Relaxed structures from a DFT study of interstitial Co in HfSiO4 (I41/amd)

They can include metastable forms and reference structures, such as a clean host or a free molecule. Learned potentials proposed many of the starting structures, and made any amorphous part.

A periodic cell (CoHf16O64Si16, charge +4, net moment 1 μB), relaxed in HSE06:
97
Lattice="6.5812 -6.5812 5.9708 6.5812 6.5812 5.9708 -6.5812 -6.5812 5.9708" pbc="T T T"
Co 1.636 0.149 1.488
O -1.183 -1.702 2.618
O 1.274 -1.354 2.613
Si -0.006 -1.569 3.722
Hf 3.409 1.661 3.775
O 3.343 -0.454 4.135
O 3.304 -2.88 4.169
O 0.1 -2.823 4.731
O -0.019 -0.367 4.797
Hf 0.022 -4.931 5.184
Si 3.298 -1.645 5.244
O -2.126 -4.878 5.519
O 2.055 1.626 5.521
O 4.458 -4.973 5.639
O 4.502 1.666 5.623
O 2.057 -4.951 5.653
O -4.638 -5.232 6.152
O 4.506 -1.654 6.313
O 2.076 -1.64 6.301
Si 3.242 1.642 6.647
Hf 6.375 4.775 6.603
Si -3.109 -4.89 6.742
Si 3.256 -4.938 6.74
Hf 0 -1.653 6.714
Hf 6.573 -1.638 6.73
O -0.058 -6.146 7.104
O -0.021 -3.732 7.093
O 6.42 -3.748 7.085
O 6.585 0.418 7.11
O 6.653 2.837 7.116
O 6.401 -6.224 7.154
O 3.256 0.44 7.736
O 3.241 2.854 7.729
O -3.128 -6.224 7.764
O 3.331 -6.147 7.815
O -3.147 -3.748 7.833
O 3.294 -3.732 7.825
Hf 3.263 -8.214 8.218
Si 0.017 -4.938 8.178
Si 6.382 -4.89 8.176
Hf 3.273 -1.653 8.204
Si 6.614 1.615 8.185
Hf -3.102 -8.388 8.315
O -1.145 -8.273 8.644
O 1.236 -8.202 8.615
O -1.233 -1.654 8.605
O 5.338 -1.673 8.646
O 7.767 -1.703 8.61
O 1.197 -1.641 8.617
O 7.911 -5.232 8.766
O 5.388 1.66 9.229
O -1.185 -4.972 9.279
O 1.216 -4.951 9.264
O 7.795 1.611 9.289
O 5.399 -4.877 9.398
Hf 3.362 1.657 9.532
Si 0.07 -8.246 9.722
Hf 3.251 -4.932 9.734
Si 6.563 -1.673 9.704
Si -0.025 -1.645 9.674
Hf 9.835 1.591 9.721
O 3.236 -9.481 10.108
O 3.308 -7.031 10.115
O 9.805 -2.882 10.105
O 9.837 -0.457 10.102
O 3.292 -0.367 10.12
O 3.174 -2.823 10.187
O -0.031 -2.88 10.749
O 0.049 -9.464 10.783
O 0.017 -7.038 10.786
O 6.618 -2.9 10.78
O -0.07 -0.453 10.783
O 6.546 -0.45 10.774
Hf -0.135 -11.502 11.143
Si 3.291 -8.254 11.184
Hf 0.019 -4.99 11.167
Si 9.784 -1.664 11.167
Si 3.279 -1.569 11.196
Hf 6.492 -4.924 11.357
O 2.059 -4.97 11.6
O 4.466 -4.922 11.66
O 4.516 -8.254 12.242
O 10.999 -1.691 12.245
O 2.087 -8.284 12.278
O 4.456 -1.702 12.3
O 8.619 -1.621 12.274
O 2 -1.354 12.305
Si 3.24 -4.966 12.703
Hf 6.591 -1.632 12.671
O 6.599 -6.141 13.153
O 6.613 -3.727 13.159
O 3.269 -6.163 13.778
O 3.202 -3.745 13.772
Hf 3.281 -8.219 14.158
Si 6.613 -4.939 14.242
O 5.352 -4.915 15.265
O 7.799 -4.954 15.367

A periodic cell (CoHf16O64Si16, charge +1, net moment 2 μB), relaxed in HSE06 with forces of up to 0.21 eV/Å left:
97
Lattice="6.5812 -6.5812 5.9708 6.5812 6.5812 5.9708 -6.5812 -6.5812 5.9708" pbc="T T T"
Co 1.644 0.089 1.508
O -1.215 -1.681 2.664
O 1.227 -1.617 2.669
Si -0.006 -1.635 3.743
Hf 3.329 1.671 3.758
O 3.306 -0.426 4.142
O 3.31 -2.851 4.167
O 0.024 -2.845 4.814
O -0.021 -0.414 4.808
Hf 0.019 -4.925 5.224
Si 3.293 -1.625 5.238
O 4.485 -4.907 5.633
O -2.055 -4.845 5.595
O 2.078 1.648 5.62
O 2.075 -4.931 5.656
O 4.5 1.66 5.651
O -4.506 -4.996 5.769
O 2.078 -1.627 6.308
O 4.504 -1.622 6.313
Si -3.187 -4.862 6.725
Si 3.287 -4.924 6.733
Hf 0.001 -1.637 6.732
Hf 6.581 -1.62 6.728
Si 3.277 1.654 6.719
Hf 6.493 4.875 6.692
O -0.014 -6.136 7.143
O 0 -3.71 7.145
O 6.535 -3.689 7.129
O 6.588 0.439 7.136
O 6.588 2.85 7.131
O 6.315 -6.116 7.164
O -3.025 -6.115 7.786
O 3.305 -6.137 7.808
O -3.245 -3.691 7.823
O 3.291 -3.709 7.805
O 3.276 0.446 7.801
O 3.27 2.864 7.8
Hf 3.282 -8.215 8.223
Si 0.004 -4.923 8.219
Si 6.477 -4.861 8.225
Hf 3.29 -1.634 8.221
Si 6.584 1.643 8.216
Hf -3.203 -8.286 8.258
O -1.175 -8.245 8.642
O 1.23 -8.206 8.637
O -1.215 -1.623 8.638
O 1.214 -1.626 8.642
O 5.364 -1.64 8.643
O 7.789 -1.633 8.632
O 7.797 -4.997 9.181
O -1.194 -4.907 9.318
O 1.215 -4.931 9.296
O 5.367 1.652 9.275
O 7.795 1.654 9.294
O 5.346 -4.846 9.356
Si 0.032 -8.22 9.721
Hf 3.27 -4.923 9.723
Si -0.002 -1.626 9.711
Si 6.581 -1.638 9.714
Hf 9.866 1.641 9.726
Hf 3.302 1.652 9.69
O 3.261 -9.439 10.136
O 3.303 -7.007 10.13
O 9.846 -2.851 10.131
O 3.265 -2.845 10.137
O 3.31 -0.413 10.144
O 9.865 -0.423 10.134
O 0.023 -9.432 10.791
O 0.008 -7.005 10.788
O -0.017 -2.85 10.783
O 6.612 -2.859 10.784
O -0.015 -0.426 10.808
O 6.569 -0.426 10.792
Hf -0.038 -11.493 11.197
Si 3.291 -8.22 11.207
Hf 0.003 -4.939 11.198
Hf 6.572 -4.928 11.231
Si 3.296 -1.634 11.208
Si 9.839 -1.639 11.201
O 2.077 -4.928 11.626
O 4.504 -4.929 11.645
O 2.082 -8.215 12.289
O 4.507 -8.22 12.28
O 4.506 -1.683 12.287
O 11.048 -1.663 12.278
O 2.064 -1.616 12.284
O 8.641 -1.623 12.285
Si 3.287 -4.938 12.705
Hf 6.59 -1.631 12.694
O 6.593 -6.136 13.119
O 6.6 -3.716 13.122
O 3.285 -6.142 13.784
O 3.285 -3.732 13.791
Hf 3.289 -8.204 14.197
Si 6.595 -4.927 14.2
O 5.373 -4.921 15.27
O 7.792 -4.932 15.301

A periodic cell (CoHf16O64Si16, net moment 1 μB), relaxed in HSE06 with forces of up to 0.11 eV/Å left:
97
Lattice="6.5812 -6.5812 5.9708 6.5812 6.5812 5.9708 -6.5812 -6.5812 5.9708" pbc="T T T"
Co 1.796 0.137 1.668
O -1.197 -1.63 2.645
O 1.224 -1.695 2.677
Si -0.006 -1.655 3.745
Hf 3.345 1.648 3.743
O 3.319 -2.869 4.187
O 3.305 -0.441 4.194
O -0.025 -2.859 4.825
O 0 -0.429 4.803
Hf -0.063 -4.935 5.257
Si 3.293 -1.652 5.262
O -4.517 -4.666 5.482
O 4.486 -4.928 5.644
O 2.071 1.642 5.64
O -2.147 -4.959 5.653
O 2.052 -4.933 5.658
O 4.503 1.655 5.655
O 2.068 -1.655 6.32
O 4.503 -1.636 6.336
Si -3.423 -4.966 6.721
Si 3.274 -4.92 6.724
Hf -0.009 -1.645 6.729
Hf 6.583 -1.621 6.725
Si 3.278 1.65 6.723
Hf 6.542 4.898 6.708
O 6.479 -6.116 7.144
O -0.022 -3.718 7.147
O 6.545 -3.683 7.129
O 6.575 0.442 7.149
O 6.563 2.856 7.144
O -0.008 -6.145 7.162
O 3.298 -6.131 7.804
O -3.301 -3.732 7.814
O 3.284 -3.707 7.805
O 3.28 0.438 7.796
O 3.284 2.874 7.786
O -2.916 -6.16 7.899
Hf 3.301 -8.205 8.217
Si 0 -4.924 8.227
Si 6.534 -4.863 8.216
Hf 3.285 -1.628 8.235
Si 6.571 1.648 8.232
Hf -3.193 -8.28 8.281
O -1.155 -8.253 8.635
O 1.247 -8.211 8.642
O -1.218 -1.636 8.646
O 1.204 -1.632 8.633
O 7.789 -1.633 8.628
O 5.362 -1.631 8.651
O 7.783 -4.957 9.27
O -1.171 -4.873 9.349
O 1.224 -4.924 9.292
O 5.354 -4.879 9.31
O 5.36 1.654 9.305
O 7.781 1.653 9.305
Si 0.041 -8.209 9.717
Hf 3.279 -4.914 9.72
Si -0.001 -1.625 9.715
Si 6.582 -1.635 9.714
Hf 9.847 1.629 9.721
Hf 3.273 1.69 9.71
O 3.356 -9.383 10.08
O 3.299 -6.978 10.138
O 9.867 -2.86 10.129
O 3.265 -2.838 10.142
O 3.274 -0.409 10.139
O 9.86 -0.436 10.124
O -0.014 -9.415 10.786
O 0.012 -6.993 10.787
O 6.607 -2.857 10.778
O 0.009 -2.838 10.799
O 0.007 -0.415 10.796
O 6.576 -0.429 10.799
Hf -0.009 -11.478 11.152
Si 3.301 -8.209 11.196
Hf 0.007 -4.925 11.211
Hf 6.574 -4.933 11.207
Si 3.296 -1.62 11.213
Si 9.858 -1.645 11.198
O 2.073 -4.92 11.632
O 4.498 -4.93 11.626
O 2.077 -8.227 12.262
O 4.503 -8.22 12.284
O 4.514 -1.679 12.279
O 2.076 -1.598 12.301
O 8.654 -1.635 12.279
O 11.075 -1.641 12.269
Si 3.289 -4.949 12.705
Hf 6.59 -1.639 12.695
O 6.548 -6.148 13.093
O 6.569 -3.719 13.094
O 3.277 -6.166 13.772
O 3.292 -3.746 13.791
Hf 3.288 -8.253 14.177
Si 6.553 -4.934 14.165
O 7.77 -4.941 15.218
O 5.352 -4.929 15.259

A periodic cell (CoHf16O64Si16, charge -1), relaxed in HSE06 with forces of up to 0.12 eV/Å left:
97
Lattice="6.5812 -6.5812 5.9708 6.5812 6.5812 5.9708 -6.5812 -6.5812 5.9708" pbc="T T T"
Co 1.642 0.151 1.496
O 1.209 -1.721 2.643
O -1.209 -1.648 2.629
Si -0.012 -1.655 3.72
Hf 3.276 1.632 3.74
O 3.293 -2.884 4.16
O 3.263 -0.461 4.177
O -0.035 -2.865 4.804
O 0.038 -0.438 4.785
Hf -0.091 -4.942 5.249
Si 3.283 -1.673 5.242
O -4.522 -4.559 5.408
O 2.035 -4.944 5.648
O 4.464 -4.936 5.606
O 4.504 1.617 5.637
O -2.195 -5.004 5.666
O 2.073 1.589 5.698
O 2.069 -1.685 6.311
O 4.498 -1.663 6.31
Si -3.537 -4.96 6.696
Si 3.271 -4.942 6.7
Hf -0.012 -1.652 6.7
Hf 6.576 -1.696 6.721
Si 3.304 1.614 6.729
Hf 6.525 4.872 6.668
O 6.4 -6.19 7.039
O -0.018 -6.157 7.144
O -0.035 -3.735 7.13
O 6.583 -3.744 7.121
O 6.577 0.396 7.145
O 6.54 2.813 7.122
O 3.288 -6.159 7.773
O -3.309 -3.744 7.796
O 3.308 -3.736 7.788
O 3.32 0.404 7.803
O 3.304 2.847 7.782
O -3.114 -6.192 7.88
Hf 3.295 -8.23 8.199
Si 6.812 -4.957 8.224
Si 0 -4.94 8.218
Hf 3.285 -1.654 8.216
Si 6.567 1.613 8.215
Hf -3.25 -8.293 8.253
O -1.195 -8.247 8.63
O 1.224 -8.246 8.632
O -1.224 -1.662 8.608
O 1.204 -1.685 8.607
O 7.782 -1.666 8.643
O 5.357 -1.647 8.63
O 5.467 -5.005 9.25
O -1.191 -4.931 9.314
O 1.238 -4.942 9.269
O 5.36 1.633 9.302
O 7.781 1.644 9.283
O 7.793 -4.544 9.511
Si 0.012 -8.242 9.705
Hf 3.363 -4.946 9.667
Si -0.01 -1.672 9.677
Si 6.561 -1.642 9.714
Hf 9.846 1.614 9.698
Hf 3.27 1.675 9.7
O 3.377 -9.387 10.05
O 3.285 -6.995 10.115
O 3.309 -2.866 10.112
O 9.91 -2.87 10.118
O 3.236 -0.44 10.132
O 9.844 -0.45 10.111
O 0.01 -0.46 10.742
O -0.053 -9.45 10.77
O 0.01 -7.03 10.777
O -0.019 -2.882 10.76
O 6.474 -2.802 10.841
O 6.571 -0.412 10.775
Hf -0.008 -11.528 11.173
Si 3.293 -8.224 11.175
Hf 0.007 -4.967 11.188
Hf 6.582 -4.906 11.185
Si 3.285 -1.657 11.198
Si 9.844 -1.662 11.183
O 2.072 -4.938 11.605
O 4.493 -4.948 11.586
O 2.072 -8.248 12.246
O 4.497 -8.23 12.258
O 2.064 -1.723 12.274
O 8.631 -1.667 12.256
O 11.049 -1.664 12.259
O 4.481 -1.65 12.29
Si 3.286 -4.969 12.674
Hf 6.559 -1.648 12.693
O 6.533 -6.175 13.087
O 6.55 -3.735 13.104
O 3.276 -6.187 13.744
O 3.312 -3.769 13.766
Hf 3.279 -8.277 14.167
Si 6.548 -4.965 14.16
O 7.78 -4.989 15.19
O 5.348 -4.963 15.251

A periodic cell (CoHf16O64Si16, charge -2, net moment 1 μB), relaxed in HSE06 with forces of up to 0.13 eV/Å left:
97
Lattice="6.5812 -6.5812 5.9708 6.5812 6.5812 5.9708 -6.5812 -6.5812 5.9708" pbc="T T T"
Co 1.745 0.14 1.777
O 1.227 -1.69 2.636
O -1.208 -1.635 2.634
Hf 3.115 1.579 3.605
Si 0.002 -1.61 3.713
O 3.302 -2.898 4.163
O 3.339 -0.479 4.169
O -0.019 -2.837 4.785
O 0.043 -0.411 4.799
Hf -0.102 -4.919 5.236
Si 3.303 -1.681 5.237
O -4.532 -4.769 5.46
O -2.182 -4.972 5.632
O 2.019 -4.945 5.648
O 4.435 -4.925 5.592
O 2.058 1.538 5.669
O 4.519 1.599 5.677
O 2.082 -1.682 6.299
O 4.508 -1.688 6.319
Si -3.486 -5.019 6.743
Si 3.256 -4.953 6.697
Hf 6.587 -1.704 6.738
Hf -0.008 -1.638 6.686
Si 3.29 1.595 6.707
Hf 6.518 4.927 6.656
O 6.343 -6.179 6.976
O -0.02 -6.145 7.143
O -0.045 -3.725 7.122
O 6.59 -3.747 7.129
O 6.579 0.401 7.147
O 6.551 2.843 7.12
O -2.842 -6.268 7.778
O 3.275 -6.176 7.763
O -3.239 -3.733 7.758
O 3.3 -3.749 7.787
O 3.293 0.392 7.802
O 3.267 2.832 7.769
Hf 3.298 -8.252 8.191
Si -0.03 -4.929 8.225
Hf 3.291 -1.665 8.216
Si 6.561 1.633 8.199
Hf -3.197 -8.29 8.257
Si 6.866 -4.95 8.273
O -1.154 -8.301 8.637
O 1.246 -8.236 8.634
O -1.219 -1.659 8.594
O 1.21 -1.69 8.596
O 5.358 -1.649 8.631
O 7.78 -1.632 8.654
O 5.456 -5.021 9.262
O -1.209 -4.907 9.329
O 1.227 -4.94 9.257
O 5.348 1.652 9.28
O 7.772 1.659 9.277
O 7.703 -4.244 9.572
Si 0.044 -8.252 9.718
Hf 3.36 -4.96 9.669
Si -0.007 -1.675 9.663
Si 6.554 -1.627 9.724
Hf 3.261 1.647 9.703
Hf 9.83 1.609 9.693
O 3.332 -9.419 10.067
O 3.285 -7.015 10.11
O 3.285 -2.88 10.115
O 9.907 -2.879 10.088
O 3.275 -0.459 10.122
O 9.852 -0.455 10.118
O -0.002 -0.452 10.708
O -0.009 -9.457 10.786
O 0.018 -7.038 10.782
O -0.01 -2.867 10.761
O 6.572 -0.38 10.767
O 6.378 -2.742 10.888
Hf -0.041 -11.539 11.199
Si 3.293 -8.238 11.176
Hf -0.038 -4.959 11.178
Hf 6.564 -4.856 11.186
Si 3.284 -1.668 11.198
Si 9.838 -1.691 11.167
O 2.056 -4.954 11.597
O 4.477 -4.952 11.595
O 4.507 -8.223 12.244
O 8.623 -1.684 12.242
O 2.08 -8.264 12.255
O 4.476 -1.712 12.29
O 11.04 -1.694 12.253
O 2.051 -1.628 12.258
Si 3.262 -4.977 12.671
Hf 6.552 -1.626 12.697
O 6.529 -6.174 13.105
O 6.563 -3.73 13.105
O 3.267 -6.194 13.746
O 3.281 -3.773 13.76
Hf 3.283 -8.29 14.173
Si 6.545 -4.957 14.167
O 7.772 -4.969 15.201
O 5.333 -4.947 15.245

A periodic cell (CoHf16O64Si16, charge -3), relaxed in HSE06 with forces of up to 0.11 eV/Å left:
97
Lattice="6.5812 -6.5812 5.9708 6.5812 6.5812 5.9708 -6.5812 -6.5812 5.9708" pbc="T T T"
Co 1.547 -0.21 2.478
O 1.311 -2.107 2.576
O -1.202 -1.671 2.662
Si 0.112 -1.369 3.655
Hf 3.084 1.611 3.699
O 3.343 -2.885 4.133
O 3.369 -0.449 4.149
O 0.062 -2.715 4.767
O -0.192 -0.371 4.974
Hf -0.032 -4.807 5.175
Si 3.322 -1.667 5.201
O 4.397 -4.846 5.546
O -4.526 -5.023 5.599
O -2.114 -4.924 5.632
O 2.018 -4.944 5.627
O 4.47 1.611 5.621
O 2.043 1.56 5.686
O 4.52 -1.694 6.301
O 2.106 -1.639 6.276
Si -3.348 -5.007 6.705
Si 3.254 -4.948 6.681
Hf 6.595 -1.726 6.744
Hf -0.012 -1.604 6.668
Si 3.288 1.61 6.71
Hf 6.619 5.037 6.766
O 6.101 -6.079 6.911
O 6.499 2.827 7.049
O -0.036 -6.118 7.115
O 6.673 -3.778 7.14
O -0.029 -3.702 7.103
O 6.558 0.4 7.144
O -3.199 -6.273 7.719
O 3.263 -6.17 7.749
O -3.352 -3.79 7.777
O 3.274 -3.744 7.761
O 3.315 0.409 7.802
O 3.273 2.835 7.775
Hf -3.226 -8.371 8.152
Hf 3.357 -8.251 8.191
Si -0.037 -4.912 8.2
Hf 3.3 -1.673 8.182
Si 6.554 1.661 8.164
Si 6.787 -5.12 8.261
O -1.151 -8.249 8.612
O 1.262 -8.214 8.631
O 1.236 -1.667 8.597
O 5.376 -1.653 8.616
O -1.211 -1.647 8.61
O 7.799 -1.612 8.657
O 1.207 -4.939 9.242
O 7.778 1.671 9.238
O 5.387 -4.979 9.27
O -1.254 -4.918 9.264
O 5.353 1.699 9.268
O 7.668 -4.271 9.554
Si 0.045 -8.226 9.703
Hf 3.35 -4.97 9.655
Si 0.019 -1.663 9.674
Si 6.567 -1.593 9.72
Hf 3.269 1.623 9.697
Hf 9.844 1.627 9.673
O 3.278 -9.469 10.11
O 3.312 -7.043 10.117
O 3.335 -2.892 10.061
O 9.907 -2.86 10.098
O 3.326 -0.465 10.099
O 9.885 -0.437 10.121
O 0.002 -2.884 10.716
O 0.055 -0.434 10.714
O 6.582 -0.328 10.74
O 0.011 -9.439 10.779
O 0.01 -7.019 10.774
O 6.408 -2.704 10.886
Hf -0.072 -11.53 11.232
Si 3.291 -8.262 11.187
Hf -0.051 -4.926 11.164
Hf 6.547 -4.842 11.184
Si 3.316 -1.696 11.155
Si 9.885 -1.665 11.184
O 2.05 -4.986 11.584
O 4.467 -4.948 11.585
O 2.087 -1.763 12.174
O 8.652 -1.662 12.239
O 2.07 -8.256 12.257
O 4.469 -8.314 12.295
O 4.508 -1.681 12.253
O 11.077 -1.686 12.268
Si 3.26 -5.023 12.65
Hf 6.585 -1.588 12.689
O 6.572 -3.699 13.114
O 6.572 -6.146 13.172
O 3.273 -6.232 13.729
O 3.339 -3.839 13.74
Hf 3.29 -8.289 14.184
Si 6.577 -4.913 14.193
O 7.807 -4.902 15.236
O 5.354 -4.927 15.256

A periodic cell (CoHf16O64Si16, charge +5), relaxed in HSE06 with forces of up to 0.22 eV/Å left:
97
Lattice="6.5812 -6.5812 5.9708 6.5812 6.5812 5.9708 -6.5812 -6.5812 5.9708" pbc="T T T"
O 1.179 -1.363 2.565
O -1.211 -1.703 2.709
Si 0.016 -1.588 3.773
Hf 3.341 1.672 3.771
O 3.279 -0.434 4.147
O 3.247 -2.847 4.172
O 0.127 -2.861 4.752
O 0.024 -0.435 4.896
Hf 0.03 -4.908 5.237
Si 3.272 -1.625 5.263
O -2.088 -4.864 5.588
O 4.487 -4.887 5.647
O 2.037 1.643 5.566
O 4.489 1.697 5.648
O 2.072 -4.925 5.69
O -4.618 -5.104 6.007
O 6.479 -6.556 6.315
O 4.506 -1.634 6.302
O 2.075 -1.633 6.361
Si -3.165 -4.837 6.745
Hf 6.59 -1.575 6.709
Si 3.24 1.658 6.686
Si 3.292 -4.921 6.762
Hf 0.022 -1.631 6.79
Hf 6.377 4.562 6.864
O -0.043 -6.083 7.146
O -0.012 -3.673 7.148
O 6.532 0.401 7.108
O 6.438 -3.687 7.177
O 6.71 2.711 7.238
Co -5.006 -6.439 7.274
O -3.225 -6.187 7.753
O 3.29 -6.161 7.804
O 3.244 0.453 7.778
O 3.268 2.86 7.787
O -3.148 -3.699 7.851
O 3.326 -3.723 7.857
Si 0.002 -4.873 8.231
Hf 3.305 -1.634 8.228
Hf -3.174 -8.34 8.313
Hf 3.254 -8.215 8.253
Si 6.61 1.48 8.281
O 1.217 -8.138 8.649
O 5.371 -1.586 8.612
O 7.821 -1.488 8.564
O -1.184 -8.192 8.685
O 7.893 -5.203 8.729
Si 6.558 -4.282 8.653
O -1.197 -1.563 8.729
O 1.228 -1.576 8.737
O 5.382 -5.127 9.329
O -1.209 -4.921 9.313
O 1.202 -4.883 9.312
O 5.39 1.576 9.315
O 7.794 1.468 9.368
Si 6.623 -1.64 9.619
Hf 3.333 1.65 9.608
Si 0.039 -8.122 9.732
Hf 3.276 -4.943 9.73
Si 0.012 -1.645 9.766
Hf 9.851 1.617 9.756
O 6.76 -3.26 10.025
O 3.315 -7.028 10.138
O 9.786 -2.854 10.115
O 3.335 -0.382 10.148
O 3.258 -9.469 10.151
O 3.28 -2.835 10.18
O 9.896 -0.43 10.181
O 0.062 -9.312 10.814
O 0.011 -6.943 10.798
O 0.105 -0.202 10.839
O -0.032 -2.796 10.878
O 6.56 -0.665 10.88
Hf -0.109 -11.251 11.151
Si 3.321 -8.239 11.221
Hf 0.004 -4.961 11.201
Si 9.807 -1.668 11.217
Si 3.321 -1.596 11.216
Hf 6.485 -5.051 11.359
O 2.06 -4.963 11.623
O 4.479 -4.891 11.674
O 2.11 -8.249 12.295
O 4.549 -8.224 12.293
O 4.497 -1.717 12.335
O 8.602 -1.68 12.296
O 11.026 -1.739 12.304
O 2.026 -1.434 12.277
Si 3.243 -4.936 12.724
Hf 6.588 -1.537 12.813
O 6.595 -3.666 13.049
O 6.581 -6.098 13.201
O 3.327 -6.125 13.812
O 3.16 -3.716 13.796
Hf 3.316 -8.18 14.198
Si 6.601 -4.825 14.216
O 5.364 -4.761 15.268
O 7.787 -4.809 15.332

A periodic cell (CoHf16O64Si16, charge +2, net moment 1 μB), relaxed in HSE06 with forces of up to 0.15 eV/Å left:
97
Lattice="6.5812 -6.5812 5.9708 6.5812 6.5812 5.9708 -6.5812 -6.5812 5.9708" pbc="T T T"
Co 1.657 0.183 1.521
O -1.209 -1.697 2.653
O 1.233 -1.566 2.655
Si 0 -1.63 3.739
Hf 3.357 1.668 3.758
O 3.313 -0.439 4.126
O 3.314 -2.866 4.168
O 0.036 -2.849 4.801
O -0.013 -0.405 4.802
Hf 0.027 -4.935 5.21
Si 3.293 -1.632 5.237
O -2.048 -4.857 5.57
O 4.488 -4.942 5.64
O 2.062 1.638 5.579
O 4.495 1.658 5.643
O 2.079 -4.94 5.656
O -4.526 -5.013 5.828
O 2.075 -1.635 6.303
O 4.503 -1.626 6.312
Si 3.288 -4.931 6.738
Si -3.159 -4.847 6.706
Hf -0.001 -1.654 6.726
Hf 6.577 -1.634 6.725
Si 3.257 1.648 6.695
Hf 6.457 4.825 6.676
O -0.022 -6.15 7.128
O 0.003 -3.725 7.133
O 6.471 -3.717 7.105
O 6.584 0.422 7.129
O 6.608 2.836 7.129
O 6.39 -6.173 7.167
O -3.086 -6.153 7.753
O 3.32 -6.142 7.816
O -3.18 -3.706 7.824
O 3.299 -3.72 7.819
O 3.259 0.442 7.78
O 3.253 2.858 7.779
Hf 3.276 -8.221 8.227
Si 0.011 -4.939 8.205
Si 6.447 -4.87 8.208
Hf 3.284 -1.638 8.216
Si 6.589 1.622 8.21
Hf -3.175 -8.334 8.274
O -1.174 -8.257 8.64
O 1.229 -8.211 8.627
O 5.354 -1.665 8.644
O 7.783 -1.669 8.622
O -1.219 -1.643 8.633
O 1.209 -1.633 8.634
O 7.881 -5.102 8.962
O -1.191 -4.942 9.304
O 1.216 -4.947 9.289
O 5.366 1.644 9.258
O 7.793 1.632 9.295
O 5.375 -4.864 9.378
Si 0.039 -8.232 9.717
Hf 3.262 -4.924 9.734
Si 6.577 -1.665 9.709
Si -0.007 -1.636 9.705
Hf 9.859 1.62 9.727
Hf 3.311 1.654 9.654
O 3.256 -9.45 10.129
O 3.3 -7.013 10.126
O 9.832 -2.866 10.123
O 3.318 -0.398 10.129
O 9.856 -0.439 10.127
O 3.213 -2.838 10.167
O 0.027 -9.445 10.785
O 0.008 -7.02 10.785
O -0.01 -2.865 10.781
O 6.628 -2.894 10.774
O 6.563 -0.451 10.788
O -0.031 -0.438 10.804
Hf -0.053 -11.497 11.166
Si 3.29 -8.228 11.202
Hf 0.005 -4.964 11.192
Si 9.826 -1.653 11.193
Si 3.282 -1.603 11.209
Hf 6.532 -4.944 11.289
O 2.064 -4.949 11.621
O 4.487 -4.932 11.653
O 2.081 -8.241 12.286
O 4.51 -8.226 12.27
O 4.488 -1.707 12.29
O 11.04 -1.679 12.27
O 8.637 -1.628 12.284
O 2.048 -1.447 12.308
Si 3.264 -4.954 12.707
Hf 6.59 -1.643 12.686
O 6.584 -6.146 13.129
O 6.594 -3.728 13.129
O 3.279 -6.152 13.788
O 3.246 -3.736 13.779
Hf 3.29 -8.21 14.183
Si 6.59 -4.937 14.212
O 5.36 -4.923 15.269
O 7.79 -4.944 15.309

A periodic cell (CoHf16O64Si16, charge +2, net moment 3 μB), relaxed in HSE06:
97
Lattice="6.5812 -6.5812 5.9708 6.5812 6.5812 5.9708 -6.5812 -6.5812 5.9708" pbc="T T T"
Co 1.644 0.133 1.513
O -1.212 -1.704 2.65
O 1.223 -1.533 2.636
Si -0.007 -1.623 3.734
Hf 3.353 1.671 3.76
O 3.305 -0.441 4.121
O 3.31 -2.862 4.161
O 0.045 -2.844 4.79
O -0.019 -0.403 4.798
Hf 0.024 -4.93 5.209
Si 3.29 -1.631 5.233
O -2.06 -4.851 5.564
O 4.475 -4.933 5.627
O 2.072 1.636 5.589
O 4.498 1.656 5.644
O 2.073 -4.942 5.652
O -4.543 -5.049 5.879
O 2.075 -1.634 6.301
O 4.502 -1.624 6.305
Si -3.148 -4.855 6.719
Si 3.281 -4.935 6.732
Hf 0 -1.648 6.724
Hf 6.578 -1.629 6.726
Si 3.264 1.645 6.701
Hf 6.44 4.817 6.667
O -0.025 -6.146 7.131
O -0.005 -3.722 7.131
O 6.469 -3.701 7.108
O 6.584 0.427 7.125
O 6.603 2.836 7.126
O 6.33 -6.144 7.169
O -3.039 -6.145 7.764
O 3.313 -6.146 7.808
O -3.183 -3.704 7.826
O 3.295 -3.723 7.807
O 3.265 0.44 7.787
O 3.257 2.853 7.784
Hf 3.274 -8.223 8.227
Si 0.006 -4.934 8.206
Si 6.437 -4.852 8.216
Hf 3.287 -1.646 8.214
Si 6.588 1.623 8.206
Hf -3.15 -8.346 8.27
O -1.163 -8.263 8.641
O 1.233 -8.211 8.627
O 5.357 -1.655 8.642
O 7.784 -1.659 8.622
O -1.216 -1.632 8.634
O 1.211 -1.631 8.635
O 7.844 -5.05 9.034
O -1.189 -4.931 9.311
O 1.214 -4.943 9.286
O 5.367 1.645 9.256
O 7.791 1.636 9.29
O 5.356 -4.851 9.378
Si 0.049 -8.232 9.719
Hf 3.263 -4.93 9.727
Si 6.578 -1.655 9.707
Si -0.003 -1.632 9.704
Hf 3.312 1.644 9.655
Hf 9.857 1.618 9.725
O 3.25 -9.459 10.133
O 3.301 -7.022 10.124
O 9.832 -2.863 10.123
O 3.315 -0.409 10.141
O 9.856 -0.439 10.127
O 3.234 -2.846 10.152
O 0.033 -9.444 10.785
O 0.012 -7.019 10.782
O -0.018 -2.862 10.777
O 6.625 -2.88 10.776
O -0.022 -0.441 10.815
O 6.565 -0.442 10.785
Hf -0.067 -11.493 11.179
Si 3.291 -8.234 11.202
Hf 0.007 -4.963 11.186
Si 9.821 -1.652 11.19
Si 3.292 -1.626 11.208
Hf 6.547 -4.936 11.266
O 2.07 -4.95 11.62
O 4.494 -4.935 11.654
O 2.084 -8.24 12.286
O 4.511 -8.229 12.268
O 4.5 -1.714 12.289
O 11.033 -1.685 12.266
O 8.638 -1.629 12.283
O 2.063 -1.532 12.306
Si 3.272 -4.959 12.703
Hf 6.597 -1.639 12.681
O 6.593 -6.142 13.125
O 6.605 -3.727 13.127
O 3.28 -6.154 13.786
O 3.257 -3.746 13.783
Hf 3.29 -8.212 14.183
Si 6.598 -4.936 14.21
O 5.366 -4.922 15.267
O 7.791 -4.945 15.32
